First-principles data

DFT (r2SCAN) gives IrMnHf2 (No. 38) a largest atomic moment of 3.40 μB, a magnetisation of 0.48 T, a size of the spin polarisation at Fermi level of 8 % and a lead of parallel spins over the best other order of 21 meV per magnetic atom.
DFT (r2SCAN) gives AlLa12Ge8Si3 (No. 38) a largest atomic moment of 0.16 μB, a magnetisation of 0.00 T, a size of the spin polarisation at Fermi level of 0.00 % and a lead of parallel spins over the best other order of -11 meV per magnetic atom.
DFT (r2SCAN) gives CuPt2NiFe2 (No. 43) a largest atomic moment of 3.26 μB, a magnetisation of 1.14 T, a size of the spin polarisation at Fermi level of 47 % and a lead of parallel spins over the best other order of 80 meV per magnetic atom.
Measurements on CuV2O6 (triclinic, P-1) find an ordered moment of 0.7 μB (for Cu, 0 K, powder neutron diffraction with NMR extrapolation). r2SCAN+U predicts that CuV2O6 (copper metavanadate) (No. 14) has a largest atomic moment of 0.66 μB, a magnetisation of 0.00 T and a lead of parallel spins over the best other order of -1 meV per magnetic atom.